Simulation summary

At the HSE06+BSE level, Al2Ge2O7 [C2/c] shows a real part of the complex refractive index at 589 nm with excitonic effects of 1.759.
According to r²SCAN, W₂CoNiAl₄ [P4/mmm] has a reflectance at 589 nm of 64.01 %, a n(589 nm) of 3.439, an imaginary refractive index (589 nm) of 4.304, a n(193 nm) of 1.919 and an imaginary refractive index (193 nm) of 2.032.
At the PET-MAD-S 1.6 (machine-learned potential) level, Nb₅Ga₆ [Cmmm] shows a cell volume per atom of 16.5 Å3/atom.
According to TM, Sr₂FeZnO₆ [Fm3̄m] has a cell volume per atom of 11.7 Å3/atom.
According to r²SCAN, L12 ZrPt3 [Pm-3m] has a compression modulus of 243 GPa.
At the HSE06 level, NaC9H7O7 [P-1] (-1.5% uniaxial strain along [001], other dimensions held) (remark: doubtful) shows a hole effective mass (harmonic mean over directions) of 2.382 m_0.
According to SevenNet-0 (machine-learned potential), NbNi₇ [Fm3̄m] has a lowest zone-center optical phonon frequency (negative if imaginary) of 95.98 1/cm.
According to LDA, Ta₄Cr₃C₇ [R3] (120° spin structure) (remark: doubtful) has a cell volume per atom of 9.8 Å3/atom.
At the EAM (force field) level, Pt₄NiCu₅ [P4/mmm] (+2% (001) biaxial strain, out-of-plane dimension fixed) (remark: doubtful: it relaxed to a cell whose proportions differ from the given one's by over 8%) shows an energy relative to the unstrained structure of 10.87 meV atom⁻¹ and a mean in-plane normal stress in the tension-positive convention of 6.667 GPa.
At the PBEsol level, Fe₁₄CoNi [I4/mmm] ((001) in-plane biaxial strain of +2%) shows an ε_zz (z normal to the (001) plane) of -1.973 %.
According to PET-OMat-S (machine-learned potential), Cr₃HfCN₃ [P4/mmm] has a cell volume per atom of 9.9 Å3/atom.
At the rev-vdW-DF2 level, NbZrVS₆ [P3m1] shows a magnetic moment of 0.12 μB per atom.
According to PBEsol+DMFT, Fe2S3N [Cc] has a calculated band gap of 0.00 eV.
According to HSE06+D3(BJ), Ti₂Ta₂Se₇Te [Pm] ((001) in-plane biaxial strain of -3%) has a calculated band gap of 0.00 eV.
At the PET-OMat-S (machine-learned potential) level, InGa₆As₄Sb₃ [Cm] shows a compression modulus of 50 GPa.
At the PBEsol level, TaNi₇ [I4/mmm] shows a cell volume per atom of 11.1 Å3/atom.
According to PET-OMAD-S (machine-learned potential), ScHfAs [P4/nmm] has a cell volume per atom of 19.4 Å3/atom.
At the PBEsol level, YSc4N5 [R-3m] (+1% uniaxial strain along [1-100]) shows an energy relative to the unstrained structure of 1.263 meV atom⁻¹ and a σ_uniaxial (tensile > 0) of 3.567 GPa.
According to mBEEF, MoNbS4 [Pmma] has a D(E) averaged from about 0.4 eV below to about 0.4 eV above E_F of 0.477 states/eV per atom.
According to r2SCAN+D3(BJ), C2HCl5 [Pnma] has a cell volume per atom of 21.2 Å3/atom.
At the r²SCAN level, Al₅P₂As₃ [Imm2] shows a ΔH_f of -0.67 eV/atom.
At the MACE-MPA-0+D3(BJ) (machine-learned potential) level, C18H16Cl2N4O2S2 [P-1] (remark: doubtful: it relaxed to a cell whose proportions differ from the given one's by over 8%) shows a cell volume per atom of 11.4 Å3/atom. When it is measured, the volume is 11.07 Å³/atom (300 K, diffraction).
According to HISS, Hf₄C₂GeZn [P6̄m2] has a D(E) averaged from about 0.2 eV below to about 0.2 eV above E_F of 0.285 states/eV per atom.
At the SevenNet-0 (machine-learned potential) level, VMn₃Se₆ [R3̄] ((0001) in-plane biaxial strain of +0.8%) shows an energy relative to the unstrained structure of 0.703 meV atom⁻¹ and a mean in-plane normal stress in the tension-positive convention of 0.672 GPa.
At the r2SCAN-L level, Mn2CoAl3 [P4/mmm] (+1.5% biaxial strain in the (001) plane) shows a magnetic moment of 0.77 μB per atom.
At the r²SCAN level, HfZrVN₂ [Cm] (at the lattice parameters of HfZrTiN₂) shows an average nearest-neighbor distance of 2.107 Å and a mean distance between the vanadium site and the 3 closest atoms of 2.038 Å.
According to r²SCAN, PbSnCd₂Se₄ [R3m] (at the lattice parameters of PbSnZn₂Se₄) has an average nearest-neighbor distance of 2.831 Å and a mean distance between the cadmium site and the 6 closest atoms of 2.785 Å.
At the PBEsol level, infinite-layer LaNiO₂ (uniaxial strain ∥ [001]: +2.4%, transverse dimensions constant) shows a D(E) averaged from about 0.2 eV below to about 0.2 eV above E_F of 0.318 states/eV per atom, a Fermi-surface average of v_F of 4.862 10⁵ m/s, a spin polarization around the Fermi energy of -10.48 % and a max. atomic spin moment m_s of 0.140 Bohr magnetons.
According to PBEsol, Ni₂Ag₂Cu₃Al₃ [Cm] (at 3 GPa) has a cell volume per atom of 13.4 Å3/atom.
At the r²SCAN level, SrY2Se4 [P2/m] shows a cell volume per atom of 30.4 Å3/atom.
According to r²SCAN, Ag₂PbTe₃ [Cmc2₁] has a D(E) averaged from about 0.4 eV below to about 0.4 eV above E_F of 0.539 states/eV per atom.
According to rev-vdW-DF2, Co5Al6 [Immm] has a D(E) averaged from about 0.4 eV below to about 0.4 eV above E_F of 0.456 states/eV per atom.